DFT results

Q: What does PET-OMAD-S (machine-learned potential) give for Cd<sub>3</sub>S<sub>2</sub>Te in P6<sub>3</sub>mc, No. 186?
A: The average volume per atom is 28 Å3/atom.

Task: estimate the DFT-HSE06 result for a (001)-oriented P<sub>2</sub>Ru<sub>4</sub>Y surface in P4<sub>2</sub>/mnm, No. 136 (5.6 Å slab).
Answer: computed band-gap energy 0.0 eV

Task: estimate the DFT-HSE06 result for a (010)-oriented Cl<sub>2</sub>H<sub>3</sub>Rb<sub>5</sub> surface in C2/m, No. 12 (8.7 Å slab) (remark: doubtful: the cells may differ in a second way, such as a distortion that only some of them made, so their differences needn't come from the stated change).
Answer: VBM depth below vacuum 4.2 eV

Q: What does vdW-DF-C09 give for CrMo<sub>8</sub> in I4/mmm, No. 139?
A: The electronic DOS in a window of about ±0.2 eV centered on the Fermi energy is 0.639 states/eV per atom.

Q: What does DFT-r2SCAN give for a (110)-oriented AlCrMnTi surface in F-43m, No. 216 (4.2 Å slab) (remark: doubtful)?
A: The net magnetization is 1.3 μB/atom.

Task: estimate the DFT-PBEsol result for a (101) surface slab of PtRu<sub>2</sub>Sc<sub>3</sub> (approx. thickness: 12 Å, orientation: {310} (parent cubic basis), substitution: Fe for outermost Ru).
Answer: average nearest-neighbor distance 2.668 Å, thickness d from the bottommost to the topmost atom 10.92 Å and distance from a substituted site to the nearest host atom in the film 2.588 Å

Task: estimate the DFT (LDA) result for Te substituting for S (site 4 of 6) in ZrSn4S6Se4 in P3m1 (1 in 18) (remark: doubtful: it includes the strain energy of another functional's geometry).
Answer: substitution energy 0.8 eV

Task: estimate the DFT-r2SCAN result for a (001)-oriented Nb surface in Cccm, No. 66 (7.2 Å slab).
Answer: average nearest-neighbor distance 2.738 Å, film thickness measured between the outermost atomic centers 4.583 Å and shortest interatomic distance d<sub>min</sub> 2.738 Å

Task: estimate the DFT-HSE06 result for a neutral Zn vacancy in MgZnS2 in I-42d (32-atom cell).
Answer: computed largest spacing between adjacent energy levels near the Fermi level 2.810 eV, computed HOMO-LUMO energy gap ΔE<sub>HL</sub> 0.000 eV, net spin magnetic moment per cell 2 μ_B and maximum site-projected spin moment 0.293 μ_B

Task: estimate the DFT-PBEsol result for a sheet of W2SnS4Se2 (remark: doubtful).
Answer: E<sub>vac</sub> − E<sub>CBM</sub> 5.1 eV

Q: What does DFT-HSE06 give for the (110) surface of WCr3 in Fm-3m (10.3 Å film) (remark: doubtful: it includes the strain energy of another functional's geometry)?
A: The surface formation energy is 3.7 J/m^2.

Task: estimate the DFT (LDA) result for Sn substituting for Sb in Ga4P3Sb in P1 (1 in 4).
Answer: computed HOMO-LUMO energy gap ΔE<sub>HL</sub> 0.000 eV

Q: What does PET-OMat-S (machine-learned potential) give for a (10-11)-oriented Ca<sub>3</sub>Sn surface in P6<sub>3</sub>/m, No. 176 (12.4 Å slab)?
A: The surface formation energy is 0.7 J/m^2.

Q: What does DFT (LDA) give for a Zn atom occupying an Al lattice site (Zn<sub>Al</sub>) in rhombohedral perovskite AlLaO<sub>3</sub> (site fraction 1/14) (remark: doubtful: it includes the strain energy of another functional's geometry)?
A: The substitution energy is 6.7 eV.

Task: estimate the PBEsol+DMFT result for IrNi3 in P4/mmm.
Answer: computed band-gap energy 0.0 eV

Q: What does HSE06+D3(BJ) give for an As atom occupying a S lattice site (As<sub>S</sub>) (site 3 of 8) in NbS<sub>4</sub>W in R3m, No. 160 (site fraction 1/24) (remark: doubtful: this method may have relaxed the cell to another structure than the given one)?
A: The electronic DOS in a window of about ±0.4 eV centered on the Fermi energy is 0.267 states/eV per atom.

Q: What does r²SCAN+rVV10 give for Cl<sub>6</sub>CrLa in Fm-3m, No. 225?
A: The harmonic mean of the directional hole effective masses is 3.252 mₑ and the maximum site-projected spin moment is 2.770 μ_B.

Q: What does TASK give for Ba<sub>2</sub>S<sub>4</sub>Si in Ama2, No. 40 (remark: doubtful)?
A: The electron effective mass m* is 0.70 mₑ.

Task: estimate the DFT-r2SCAN result for a neutral Ni vacancy defect (Vac<sub>Ni</sub>) in CuNiSb<sub>2</sub>Sr<sub>2</sub> in P-6m2, No. 187 (simulation box of 24 atoms) (remark: doubtful).
Answer: electronic DOS in a window of about ±0.4 eV centered on the Fermi energy 0.429 states/eV per atom

Task: estimate the optPBE-vdW result for neutral antisite Al on the Hf sublattice (Al<sub>Hf</sub>) in Al<sub>4</sub>C<sub>6</sub>HfZr<sub>2</sub> in R-3m, No. 166 (simulation box of 52 atoms).
Answer: electronic DOS in a window of about ±0.4 eV centered on the Fermi energy 0.195 states/eV per atom

Task: estimate the BEEF-vdW result for a neutral Ti vacancy defect (Vac<sub>Ti</sub>) (14-fold site) in Ti<sub>3</sub>W in Cmcm, No. 63 (simulation box of 32 atoms).
Answer: electronic DOS in a window of about ±0.4 eV centered on the Fermi energy 1.531 states/eV per atom

Task: estimate the DFT (LDA) result for neutral antisite Mo on the Ni sublattice (Mo<sub>Ni</sub>) in CuMoNi in P-6m2, No. 187 (36-atom cell, μ<sub>i</sub> = μ<sub>i</sub>(pure element)) (remark: doubtful: it includes the strain energy of another functional's geometry).
Answer: E<sub>form</sub> 1.6 eV

Q: What does DFT (LDA) give for neutral Ar in an interstitial position (Ar<sub>i</sub>) in O<sub>6</sub>PoPtSr in P312, No. 149 (27-atom cell, μ<sub>i</sub> = μ<sub>i</sub>(pure element)) (remark: doubtful: it includes the strain energy of another functional's geometry)?
A: The E<sub>form</sub> is 2.2 eV.

Q: What does DFT-HSE06 give for a (110)-oriented Heusler Cu<sub>2</sub>GaSc surface in Fm-3m, No. 225 (6.5 Å slab) (remark: doubtful: it includes the strain energy of another functional's geometry)?
A: The surface formation energy is 1.5 J/m^2.

Q: What does DFT-PBEsol give for an Al atom occupying a Pt lattice site (Al<sub>Pt</sub>) in A15 Mo<sub>3</sub>Pt in Pm-3n, No. 223 (site fraction 1/8)?
A: The electronic DOS in a window of about ±0.4 eV centered on the Fermi energy is 0.914 states/eV per atom.

Task: estimate the DFT-PBEsol result for a Se atom occupying a Si lattice site (Se<sub>Si</sub>) in wadsleyite (Mg<sub>2</sub>O<sub>4</sub>Si) in Imma, No. 74 (site fraction 1/4).
Answer: computed largest spacing between adjacent energy levels near the Fermi level 3.409 eV and computed HOMO-LUMO energy gap ΔE<sub>HL</sub> 3.409 eV
Experimentally, undoped Mg2O4Si (Pnma) has an optical gap of 8.4 eV (optical absorption and reflectivity).

Task: estimate the DFT-PBEsol result for CoNiPd<sub>2</sub> in R3m, No. 160.
Answer: average volume per atom 13 Å3/atom

Q: What does MACE-MPA-0 (machine-learned potential) give for a (100)-oriented Ag<sub>4</sub>Al<sub>5</sub> surface in P-1, No. 2 (12.1 Å slab)?
A: The surface formation energy is 0.8 J/m^2.

Q: What does DFT-PBEsol give for a Mg atom occupying an In lattice site (Mg<sub>In</sub>) in Hf<sub>2</sub>InPd<sub>3</sub> in P-3m1, No. 164 (site fraction 1/6)?
A: The electronic DOS in a window of about ±0.4 eV centered on the Fermi energy is 0.644 states/eV per atom.

Q: What does BLYP give for a neutral N vacancy defect (Vac<sub>N</sub>) (site 2 of 7) in In<sub>2</sub>N<sub>7</sub>Sc<sub>2</sub>Y<sub>3</sub> in Imm2, No. 44 (28-atom cell, μ<sub>i</sub> = μ<sub>i</sub>(pure element)) (remark: doubtful: it includes the strain energy of another functional's geometry)?
A: The E<sub>form</sub> is 2.1 eV.

Task: estimate the EV93 result for ilmenite NiTiO3 in R-3 (remark: not the ground state).
Answer: maximum site-projected spin moment 1.571 μ_B
In experiments on it, the ordered moment is 2.25 μB (powder, for Ni, neutron diffraction).

Task: estimate the HISS+SOC result for a 2D slab of Mo<sub>2</sub>STe<sub>3</sub> in C2/m, No. 12 (3 layers thick).
Answer: computed direct band gap 1.299 eV